Computed values

According to DFT (PBE), the hafnium zirconium tantalum silicide Hf4ZrTa5Si6 [P3] ((0001) plane strained biaxially by +1.2%) has a mean density of states in a window of roughly ±0.4 eV centred on EF of 0.649 states/eV per atom.
According to DFT (PBEsol), Mo6PtAl [Pm-3] (-1% uniaxial strain along [001]) (remark: doubtful) has a mean density of states in a window of roughly ±0.2 eV centred on EF of 0.602 states/eV per atom.
According to PET-OMAD-S (machine-learned potential), the Au-Bi compound Au5Bi [R32] has a heat of formation of 0.05 eV/atom.
According to DFT-LDA, cubic lithium bismuthide has a computed minimum vertical band gap of 1.384 eV.
At the rev-vdW-DF2 level, the Mg-Lu compound MgLu [Pm-3m] shows a mean density of states in a window of roughly ±0.2 eV centred on EF of 1.138 states/eV per atom and a mean magnitude of the group velocity on the Fermi surface of 3.739 10⁵ m/s.
At the DFT (PBEsol) level, gadolinium bismuthide [Fm-3m] ((111) plane strained biaxially by +1.6%) shows a magnetization M of 3.49 μB/atom.
At the DFT (PBEsol) level, NiBe [Pm-3m] shows a heat of formation of -0.48 eV/atom.
At the WC level, NaSbSe2 [R-3m] shows a heat of formation of -0.69 eV/atom.
At the rigid-ion Morse (force field) level, Mg4GeSiO8 [I-4] (remark: without LO-TO splitting) shows a highest phonon wavenumber at q = 0 (without LO–TO splitting) of 888 cm^-1.
According to DFT (PBEsol), α-lanthanum dicarbide has a mean density of states in a window of roughly ±0.2 eV centred on EF of 0.335 states/eV per atom and a mean magnitude of the group velocity on the Fermi surface of 7.360 10⁵ m/s.
According to DFT (PBE), the zinc indium aluminum oxide Zn3InAlO6 [R3m] (under uniaxial strain of -0.75% in the [11-20] direction) has a c-axis lattice parameter of 41.97 angstrom, a D_calc of 5.503 g/cm^3, a mean distance to the closest neighbouring atom of 1.977 angstrom, a minimum first-shell distance around In of 2.200 angstrom, a largest In–ligand distance in the first coordination shell of 2.210 angstrom and an average Poisson strain of 0.247 %.
At the revPBE level, Mn2PCl [P3m1] (spin-unpolarized) shows a mean density of states in a window of roughly ±0.2 eV centred on EF of 0.941 states/eV per atom and a mean magnitude of the group velocity on the Fermi surface of 1.856 10⁵ m/s.
At the DFT (PBE) level, copper gallium diselenide [P4/mmm] (under uniaxial strain of +1.5% in the [001] direction) shows a mean density of states in a window of roughly ±0.2 eV centred on EF of 0.409 states/eV per atom and a mean magnitude of the group velocity on the Fermi surface of 7.434 10⁵ m/s.
At the PBE+D2 level, a sheet of H2MnO2 (+1% biaxial strain in its plane) shows a highest spin magnetic moment among all atomic sites of 4.178 Bohr magnetons.
According to SCAN, the cesium thallium bismuth chloride Cs2TlBiCl6 [Fm-3m] (remark: doubtful: it includes the strain energy of another functional's geometry) has a heat of formation of -1.62 eV/atom.
At the DFT (PBEsol) level, cesium bismuthide [Fm-3m] shows a mean atomic volume of 48.5 A^3/atom.
At the DFT (PBE) level, the scandium indium nitride Sc4InN5 [R-3m] (remark: doubtful: it includes the strain energy of another functional's geometry) shows a heat of formation of -1.50 eV/atom.
According to HSE06@PBE, the sodium strontium phosphide NaSrP [P-62m] ((0001) plane strained biaxially by -0.5%) has a computed minimum vertical band gap of 2.050 eV.
At the PET-MAD-S 1.6 (machine-learned potential) level, beta-Ti3Au ((001) plane strained biaxially by -1%) shows a mean atomic volume of 16.4 A^3/atom. Experiment gives unstrained Ti3Au (Pm-3n) a volume of 16.54 Å³/atom (diffraction).
At the DFT-LDA level, Ag5InSnSb [Pmm2] (+3% biaxial strain in the (001) plane) shows a computed Eg of 0.00 eV.
According to DFT (PBE), PdNi3GeSi [Pmma] (at 6 GPa) has a unit cell dimension a of 4.955 angstrom, a cell parameter along the b axis of 3.674 angstrom, a c-axis lattice parameter of 8.048 angstrom, a D_calc of 8.688 g/cm^3, a mean distance to the closest neighbouring atom of 2.369 angstrom and a minimum first-shell distance around Pd of 2.410 angstrom.
At the DFT (r2SCAN) level, the cesium copper selenide CsCu4Se3 [P4/mmm] shows a mean density of states in a window of roughly ±0.2 eV centred on EF of 0.448 states/eV per atom.
At the DFT-LDA level, the Hf-Ir compound HfIr2 [Fd-3m] shows a Voigt-Reuss-Hill Poisson ratio ν_VRH of 0.288, a speed of sound (longitudinal, polycrystalline) of 5.140 km/s, a speed of sound (shear waves, polycrystal) of 2.804 km/s and an elastic-constant Debye temperature TD of 369.5 K.
According to hybrid DFT (HSE06), HfP2S6 [Fdd2] has a computed Eg of 3.35 eV.